First-principles data

Compound, Symmetry, Case, Method, Longitudinal speed of sound in a polycrystal [km/s], Transverse speed of sound in a polycrystal [km/s], Elastic Debye temperature [K], observed
LuTi3H8, Pm-3m, -, GGA-PBE, 5.563, 2.605, 437.3, -
rock-salt ZnO, Fm-3m, at 3 GPa, PET-OMAD-S (machine-learned potential), 6.561, 3.301, 519.3, "ZnO (hexagonal, point group 6mm, P63mc) at ambient pressure: longitudinal speed of sound 6400 m/s (single crystal, extensional mode); ZnO (wurtzite, P63mc) at ambient pressure: transverse speed of sound 2945 m/s, Debye temperature 416 K (calorimetric, low-temperature limit)"
rocksalt CdO, -, -, GGA-PBEsol, 5.088, 2.451, 348.5, Debye temperature 415 K (cubic)
pyrite-type FeTe2, Pa-3, -, GGA-PBEsol, 5.175, 3.196, 389.0, -
GaAlN2, "R-3m, no. 166", -1% biaxial strain in the (11-20) plane, GGA-PBEsol, 9.339, 5.643, 902.2, -
ZrNi2Al, "Fm-3m, no. 225", -, PET-OMAD-S (machine-learned potential), 5.336, 2.289, 320.5, Debye temperature 276 K (Heusler)
wurtzite AlN, P63mc, -0.75% uniaxial strain along [11-20], GGA-PBEsol, 10.57, 6.056, 916.5, "unstrained AlN (P63mc): longitudinal speed of sound 10400 m/s (single crystal, thickness extensional mode), transverse speed of sound 6.4 km/s (from the single-crystal elastic constants), Debye temperature 967 K (from elastic constants, from the measured elastic constants of Gerlich)"
SiGeO4, "I4_1md, no. 109", -, GGA-PBEsol, 9.468, 5.534, 890.4, -
BeZnS2, "P3m1, no. 156", -2% uniaxial strain along [0001], GGA-PBEsol, 6.526, 3.542, 462.4, -
B2 HfRu, "Pm-3m, no. 221", -, SevenNet-0 (machine-learned potential), 4.189, 1.419, 186.4, -
rocksalt KCl, -, at 2 GPa, PET-OMAD-S (machine-learned potential), 4.396, 2.254, 248.1, "KCl (NaCl structure, Fm-3m) at ambient pressure: longitudinal speed of sound 3.915 km/s (polycrystal, derived from elastic constants and density, VRH average); KCl (sylvite, Fm-3m) at ambient pressure: transverse speed of sound 2.18 km/s (isotropic polycrystalline average), Debye temperature 230 K"
NiRuAl2, Fm-3m, -, GGA-PBEsol, 6.699, 3.607, 517.2, -
PdAl, P213, -, PET-OMAD-S (machine-learned potential), 5.544, 2.920, 401.1, -
L12 Ni3Ge, -, -, PET-OMAD-S (machine-learned potential), 5.934, 3.142, 471.1, -
zincblende ZnSe, -, -, GGA-PBEsol, 4.414, 2.331, 275.2, "longitudinal speed of sound 4.27 km/s (298 K), transverse speed of sound 2.46 km/s, Debye temperature 273 K (cubic, 300 K)"
layered LiRhO2, -, +1.6% uniaxial strain along [11-20], GGA-PBEsol, 5.579, 2.846, 450.0, -
Cu4I3Cl, "P-43m, no. 215", -, GGA-PBEsol, 3.525, 1.643, 190.2, -
rock-salt AgCl, Fm-3m, -, GFN1-xTB (tight binding), 3.703, 1.276, 154.9, "longitudinal speed of sound 3.132 km/s (rock salt, 293 K, Hill average of single-crystal constants, ultrasonic pulse), transverse speed of sound 1.194 km/s (rock salt, 293 K, Hill average of single-crystal constants, ultrasonic pulse), Debye temperature 180 K (calorimetric, Debye fit near T = 0.3 theta)"
Nb3Ir, Pm-3n, -, PET-OMAD-S (machine-learned potential), 5.227, 2.701, 352.0, "Debye temperature 409 K (polycrystal, calorimetric, low-temperature specific heat)"
NaAu2Sb, Fm-3m, -, SevenNet-l3i5 (machine-learned potential), 2.459, 0.576, 70.95, -
Ga4P3N, "P-43m, no. 215", -, PET-OMAD-S (machine-learned potential), 6.103, 3.499, 444.9, -
SrCaFe4As4, "Cmmm, no. 65", -, GGA-PBEsol, 5.086, 3.018, 391.1, -
HfAlB4, "Pmmm, no. 47", -, GGA-PBEsol, 7.566, 4.448, 703.0, -
B1 PbS, -, started as rocksalt, LDA, 3.793, 2.105, 238.5, "longitudinal speed of sound 3460 m/s (NaCl type), transverse speed of sound 1900 m/s (300 K, ultrasonic pulse-echo), Debye temperature 220 K (calorimetric, average over 20-260 K)"